Calculated properties

## CuAg2Fe in P4/mmm
LDA results
calculated band gap E_g: 0.00 eV

## Ga5In2As7 in R3m
r²SCAN results
ρ: 5.368 g/cm³
mean NN distance: 2.474 angstrom
a: 4.095 angstrom
c lattice constant: 70.48 angstrom
average distance from the As site to its 4 nearest neighbors: 2.512 angstrom

## AlAuCaSr in Amm2
v2-sregTM results
electronic density of states near the Fermi level (within about 0.2 eV): 0.848 states/eV per atom
Fermi-surface average of v_F: 4.150 10⁵ m/s

## HgCd2Se3 in Cc
GAM results
formation enthalpy: -0.38 eV/atom

## Na2Mg2PAs in P4mm
LDA results
calculated band gap E_g: 1.17 eV

## Y3CuIn2Al3 in P-62m
PET-OMAD-S (machine-learned potential) results
remark: without LO-TO splitting
highest Γ-point phonon frequency: 294 1/cm

## Ag2CdSiS4 in Pmn21, -2.4% biaxial strain in the (010) plane
r²SCAN results
remark: without LO-TO splitting
highest Γ-point phonon frequency: 527 1/cm

## CuPS3 in P42/mnm
TASK results
calculated band gap E_g: 1.70 eV
expt.: band gap 2.2 eV (298 K, UV-vis diffuse reflectance)